First-principles data

The (100) surface of Bi2CoTcO6 [C2/c] was studied in r²SCAN+U (remark: with the H2O split), where its energy of adsorption of H₂O at a metal or metalloid ion site equals -1.65 eV and its adsorption energy difference (CO minus H₂O) at a metal or metalloid cation site equals 0.59 eV.
Cu₂HgSiTeS₃ [Cm, #8] was studied in r²SCAN+rVV10, where its ΔEf equals -0.37 eV per atom.
a NiRu₅Al₆(101) slab [Immm, #71] (no spin) was studied in DFT (r2SCAN), where its surface energy equals 2.66 J/m^2.
Within r²SCAN+U, Mg3NiO4 [Pm-3m] is found to have a net magnetization of 0.00 Bohr magnetons per atom.
The (101) surface of Cu2MgSiTe4 [I-42m] was studied in r²SCAN+rVV10, where its surface energy equals 0.54 J/m^2.
Within r²SCAN+rVV10, C₅H₃NI₂ [Fmm2, #42] is found to have a volume per atom of 15.8 Å^3/atom. In the lab, it shows a volume of 16.30 Å³/atom (148 K, diffraction).
Within r²SCAN+rVV10, a Cd₃BeSe₄(110) slab [I4̄2m, #121] is found to have a χ (semilocal DFT) of 4.35 eV and a semilocal ionisation potential IP = E_vac − EV of 6.01 eV.
Within DFT (r2SCAN), Dy₂PtSi₃ [Fmmm, #69] is found to have a Wulff shape elongation of 1.09, a degree of flatness of the equilibrium particle shape of 1.05, a weighted surface energy of the Wulff shape of 1.29 J/m^2, an E_form (5 nm NP) of -0.894 eV per atom and a sphericity (Wulff construction) of 0.90.